Simulation summary

* CaIrO3-type Al2O3 (Cmcm), at 3 GPa: DFT (PBEsol) hole mass (harmonic mean over directions) 1.030 m_e
* xenon (P6$_{3}$/mmc, no. 194): DFT (LDA) energy relative to the fcc structure -0.04 meV/atom
* Co$_{2}$FePd$_{3}$ (Pmm2, no. 25), [001] axis strained uniaxially by -0.5%: EAM (force field) energy relative to the unstrained cell 0.144 meV/atom, uniaxial stress, positive in tension -0.706 GPa
* sodium monoxide (R-3m, no. 166): hybrid DFT (HSE06) volume 17.3 Å³/atom; vs expt.: Na2O (Fm-3m): volume 14.25 Å³/atom (diffraction)